Computed values

Task: estimate the HSE06 hybrid DFT result for SrTbF5 [P21/c] (remark: 4f levels left out).
Answer: calculated least direct gap 9.20 eV and calculated band gap with spin-orbit coupling 9.15 eV

Task: estimate the HSE06 hybrid DFT result for Ga4SiC4 [P63mc].
Answer: calculated least direct gap 2.77 eV, calculated band gap with spin-orbit coupling 1.67 eV, density 5.52 g/cm³ and energy above competing phases 439 meV/atom

Q: What does r²SCAN+rVV10 give for ordered CsSe0.5S0.5 [Imm2]?
A: The calculated least direct gap is 1.97 eV.

Task: estimate the HSE06 hybrid DFT result for YAlO3 [Pnma].
Answer: calculated least direct gap 7.35 eV

Task: estimate the HSE06 hybrid DFT result for ordered MgSe0.2S0.8 [I4/mmm].
Answer: calculated least direct gap 3.66 eV

Q: What does HSE06+D3 give for CdZn4S5 [P3m1]?
A: The calculated least direct gap is 2.66 eV, the calculated band gap with spin-orbit coupling is 2.63 eV, the density is 4.39 g/cm³ and the energy above competing phases is 21 meV/atom.
In the lab, CdZn4S5 (alloy, F-43m) shows a band gap of 3.25 eV (film, 190 nm, optical absorption).

Q: What does HSE06 hybrid DFT give for La4Bi2O9 [P1]?
A: The calculated least direct gap is 3.86 eV, the calculated band gap with spin-orbit coupling is 3.52 eV, the density is 6.22 g/cm³ and the energy above competing phases is 86 meV/atom.

Q: What does HSE06 hybrid DFT give for Pb2HgO2I2 [C2/m]?
A: The calculated least direct gap is 2.86 eV.

Q: What does HSE06 hybrid DFT give for AgZn2AlSe4 [I-42m]?
A: The calculated least direct gap is 2.16 eV, the calculated band gap with spin-orbit coupling is 2.08 eV, the density is 5.04 g/cm³ and the energy above competing phases is 9 meV/atom.

Q: What does HSE06 hybrid DFT give for BaCO3 [R3m]?
A: The calculated least direct gap is 6.59 eV.

Task: estimate the HSE06 hybrid DFT result for LaMg2ZnP3 [P63/mmc].
Answer: calculated least direct gap 2.05 eV, calculated band gap with spin-orbit coupling 1.11 eV, density 3.61 g/cm³ and energy above competing phases -11 meV/atom

Task: estimate the HSE06 hybrid DFT result for AgCuCdSiS4 [I-4].
Answer: calculated least direct gap 2.15 eV, calculated band gap with spin-orbit coupling 2.13 eV, density 4.38 g/cm³ and energy above competing phases 13 meV/atom

Q: What does r²SCANh give for Lu6ScIn5O18 [Cm]?
A: The calculated least direct gap is 3.57 eV, the calculated band gap with spin-orbit coupling is 3.39 eV, the density is 8.11 g/cm³ and the energy above competing phases is 33 meV/atom.

Q: What does HSE06 hybrid DFT give for ordered Cd0.25Zn0.75Se [P-43m]?
A: The calculated least direct gap is 2.16 eV and the calculated band gap with spin-orbit coupling is 2.02 eV.
Measurements on Cd0.25Zn0.75Se (alloy, F-43m) find a band gap of 2.46 eV (film, 15 K, photoluminescence).

Q: What does r2SCAN meta-GGA give for MgAl2S4 [Pnma]?
A: The calculated least direct gap is 3.54 eV.
As measured, it has a band gap of 4.14 eV (single crystal, 300 K, optical energy gap).

Task: estimate the HSE06 hybrid DFT result for Ba2GeO4 [Pna21].
Answer: calculated least direct gap 5.83 eV

Q: What does HSE06 hybrid DFT give for CuGaTeS [I212121]?
A: The calculated least direct gap is 1.32 eV and the calculated band gap with spin-orbit coupling is 1.18 eV.

Task: estimate the HSE06 hybrid DFT result for Mg(BF4)F [C2/c].
Answer: calculated least direct gap 10.05 eV

Task: estimate the HSE06 hybrid DFT result for CaZn2F6 [Pnma].
Answer: calculated least direct gap 6.95 eV

Q: What does HSE06+D3 give for CuAuInAlTe4 [I-4]?
A: The calculated least direct gap is 1.27 eV, the calculated band gap with spin-orbit coupling is 1.06 eV, the density is 6.59 g/cm³ and the energy above competing phases is 15 meV/atom.

Task: estimate the HSE06 hybrid DFT result for CaAl2Se2S2 [Fddd].
Answer: calculated least direct gap 4.23 eV, calculated band gap with spin-orbit coupling 4.07 eV, density 3.19 g/cm³ and energy above competing phases 0 meV/atom

Q: What does HSE06 hybrid DFT give for Na2HfS3 [C2/m]?
A: The calculated least direct gap is 3.13 eV and the calculated band gap with spin-orbit coupling is 2.91 eV.

Task: estimate the HSE06 hybrid DFT result for LiGeTe2 [P-1].
Answer: calculated least direct gap 1.24 eV

Q: What does HSE06 hybrid DFT give for LiTl3O2 [C2/m]?
A: The calculated least direct gap is 1.72 eV.